Computed values

WSSe, atomically thin sheet, -1% biaxial strain in its plane by SCAN (remark: doubtful) => ionization energy 5.96 eV
SnGe in Imm2 by PBE (remark: doubtful) => density of states within about 0.2 eV of the Fermi level 0.131 states/eV per atom
NbTi5 in Pmmm, +1.2% biaxial strain in the (010) plane by PBE => volume 17.5 Å³/atom
spinel Co2CuS4 by SevenNet-0 (machine-learned potential) => formation energy -0.43 eV/atom
Ga2SeS in P-6m2 by PBEsol+D3 (remark: without LO-TO splitting) => highest zone-center phonon frequency 356 cm-1; vs measured: GaSe0.5S0.5 (alloy, layered hexagonal, P63/mmc): highest zone-centre phonon 340 cm⁻¹ (Raman spectroscopy)
wurtzite ZnTe in P63mc by PBE+D3(BJ) => shear modulus (Hill average) 22.31 GPa, Young's modulus (Hill average) 58.23 GPa, elastic constant C11 82.32 GPa, elastic constant C12 37.84 GPa, elastic constant C13 28.31 GPa; vs measured: ZnTe (F-43m): shear modulus 23.4 GPa, Young's modulus 61.3 GPa (bulk sample, nanoindentation)
Si2GeSn in Pm, +3% biaxial strain in the (010) plane by PET-MAD-S 1.6 (machine-learned potential) => energy relative to the unstrained cell 18.32 meV/atom, mean in-plane stress, positive in tension 3.871 GPa
AgCuHgI4 in P222, +2% biaxial strain in the (001) plane by GFN1-xTB (tight binding) => volume 36.9 Å³/atom